Computed values

[HSE06] zinc-blende CdTe in F-43m, -2% biaxial strain in the (111) plane: theoretical Eg = 1.5 eV [experiment: unstrained CdTe (F-43m): band gap = 1.45 eV (298 K)]
[HSE06] SrPd2SiSb in I4mm: theoretical Eg = 0.0 eV
[r2SCAN+D3(BJ)-ATM] TiZrSn2As2 in P4mm: theoretical Eg = 0.0 eV
[WC] Cs2RbI3 in P-3m1, on the lattice of Cs2RbBr3: theoretical Eg = 4.1 eV
[HSE06] Ba2RuH6 in Fm-3m: theoretical Eg = 3.2 eV
[r2SCAN] InAl2NP2 in Imm2, +3% biaxial strain in the (001) plane: theoretical Eg = 1.4 eV
[HSE06] TiNbCN in Pmma: theoretical Eg = 0.0 eV
[PBEsol] AlBN2 in Pmc2_1, -1% biaxial strain in the (001) plane: theoretical Eg = 4.0 eV
[DD-RSH-CAM] Sr3W2O9 in R-3m: theoretical Eg = 5.3 eV
[HSE06] Sr2Lu2Cu2Se3S3 in Cm: theoretical Eg = 2.1 eV
[B3PW91] Al3PAsSb in P3m1: theoretical Eg = 1.6 eV
[evGW0@r2SCAN] BaBiO2Cl in I4mm: theoretical Eg = 2.9 eV [experiment: BaBiO2Cl (Cmcm): band gap = 3.71 eV (powder, UV-vis diffuse reflectance)]